Crystal; Symmetry; System; experiment; Functional; Remark; Result
BiTeF; P6_3mc; biaxially strained by -1% in the (0001) plane; -; r2SCAN; -; ε_s 35.0
ScGaAl2N4; Cmmm; +0.75% [100] uniaxial strain; -; B1WC; -; computed direct band gap 3.477 eV
Ni2HfAs2; P-3m1; -; -; r²SCAN-L; -; formation energy -0.57 eV/atom
ZrPdSi; P-62m; -; -; MACE-MPA-0 (machine-learned potential); without LO-TO splitting; highest optical phonon frequency at Γ 318 1/cm
Mn2FeIn; F-43m; -; -; HSE06; not the ground state; "average DOS within approximately ±0.2 eV of the Fermi level 0.350 states/eV per atom; spin polarization P close to the Fermi level -42.22 %; max. atomic spin moment m_s 4.419 Bohr magnetons"
Au3TeSe3Br; R3m; -; -; PBEsol; doubtful: it relaxed to a cell whose proportions differ from the given one's by over 8%; volume per atom 25.8 Å^3/atom
BaZn2Ge2; Fmmm; -; -; r2SCAN; -; formation energy -0.44 eV/atom
Ta2Nb3HfC6; P3m1; in the Ta2Nb3VC6 lattice; -; HSE06; -; computed energy band gap 0.00 eV
BaZnO2; Cmcm; -; BaZnO2 (P3121): volume = 17.00 Å³/atom (diffraction); r²SCAN+D3(BJ)-ATM; -; volume per atom 15.4 Å^3/atom
Ta5MoPt2; P-4m2; -; -; EAM (force field); -; bulk modulus 197 GPa
SrAl; I4/mmm; in the BaAl lattice; -; HSE06; -; computed energy band gap 0.00 eV
PbZn4Te2Se3; Cm; -; -; PBEsol; -; ε_s 12.9
Ba2HfS4; I4/mmm; -; -; r²SCAN+rVV10; -; median optical excitation energy 5.433 eV
Cu2VTe4; P-42m; -; -; PBEsol+DMFT; -; "maximum long-time d-shell magnetic moment in the paramagnetic phase 0.089 Bohr magnetons; maximum short-time (τ = 0) d-shell moment 1.867 Bohr magnetons; effective mass enhancement 1.030"
Hf2TaSe4Te2; P3m1; +0.5% [1-100] uniaxial strain; -; HSE06+D3(BJ); -; "average DOS within approximately ±0.2 eV of the Fermi level 0.301 states/eV per atom; strain energy E_s 0.152 meV atom⁻¹; uniaxial stress (tension positive) 0.500 GPa"
OsGaIn; I4mm; -; -; vdW-DF-cx; doubtful: it includes the strain energy of another functional's geometry; formation energy 0.19 eV/atom
Cs2TiBr6; Fm-3m; -; formation enthalpy = -1553 kJ/mol; HSE06; -; formation energy -1.74 eV/atom
lithium azide; R-3m; -; LiN3 (C2/m): formation enthalpy = 10.8 kJ/mol (298 K); PBEsol+D3(BJ); -; formation energy -0.28 eV/atom
Hf3SnO8; I-42m; +2.4% biaxial strain in the (001) plane; -; r²SCAN+D3(BJ)-ATM; without LO-TO splitting; highest optical phonon frequency at Γ 693 1/cm
ZrTiF6; Fm-3m; -; -; LDA; not the ground state; "average DOS within approximately ±0.4 eV of the Fermi level 0.482 states/eV per atom; spin polarization P close to the Fermi level 74.18 %; max. atomic spin moment m_s 1.251 Bohr magnetons"
Mn4Pd4BiSb3; P-43m; -; -; r2SCAN; without LO-TO splitting; highest optical phonon frequency at Γ 198 1/cm
Cs2TlCl3; Immm; -; -; LDA; -; formation energy -1.81 eV/atom
Cu2CdSnS2Te2; Fmm2; external pressure of 2 GPa; -; LDA; -; lowest ω_opt(Γ) (< 0 if imaginary) 39.36 1/cm
W2CoRu5; I4/mmm; -; -; PBEsol; -; θ_D from elastic constants 479.4 K
Hf2ZrS6; Cm; +2% [100] uniaxial strain; -; PBEsol; -; lowest ω_opt(Γ) (< 0 if imaginary) 59.29 1/cm
Hg3As2I2; C2/m; external pressure of 2 GPa; -; r²SCAN+D3(BJ); -; "lattice constant a 12.39 Å; lattice constant b 3.918 Å; c lattice constant 8.537 Å; crystal density 8.185 g/cm3; mean nearest-neighbour (NN) spacing 2.643 Å; smallest first-neighbour distance of mercury 2.508 Å"
Sr2Cu2In; Immm; -; -; HSE12s; -; computed energy band gap 0.00 eV
PdNi2; Fmmm; -; -; rMS-RPBEl; -; total magnetic moment per atom 0.57 μ_B/atom
Cd3HgSe4; Pm-3m; -; -; mBEEF; -; volume per atom 23.4 Å^3/atom
Sc2ZnAl3; Pmm2; -; -; HSE06; -; average DOS within approximately ±0.2 eV of the Fermi level 0.339 states/eV per atom
CrFe2Rh; I4/mmm; -; -; PBEsol; doubtful; formation energy 0.01 eV/atom
W3Mo; P4/nmm; -; -; optB88-vdW; -; volume per atom 16.1 Å^3/atom